Measurements on O7 V2 Zn2 (C2/m) find a volume of 12.71 Å³/atom (diffraction). O7 V2 Zn2 (space group P-1) was studied in r2SCAN, where its average volume per atom equals 11.7 Å3/atom.
Within r2SCAN, Al1 O5 Sc1 Ti1 (space group Pnnm) is found to have an average volume per atom of 13.2 Å3/atom.
Bi2 O6 Ti1 Zn1 (space group P1) was studied in r²SCAN+D4, where its average volume per atom equals 15.1 Å3/atom.
LuAl3O6 (space group Pna21) was studied in r2SCAN, where its average volume per atom equals 10.1 Å3/atom.
Within r2SCAN, Co2 O4 Zr1 (space group I41/a) is found to have an average volume per atom of 10.4 Å3/atom.
B1 Fe1 Ga1 (space group Pmmm) was studied in r2SCAN, where its average volume per atom equals 11.3 Å3/atom.
Within r2SCAN, Ho1 Ni1 Pb5 (space group P2/m) is found to have an average volume per atom of 27.5 Å3/atom.
Experiment gives ZrO2 (P21/c) a volume of 11.74 Å³/atom (diffraction). cotunnite-type ZrO2 (space group Pnma) was studied in PBEsol, where its average volume per atom equals 9.9 Å3/atom.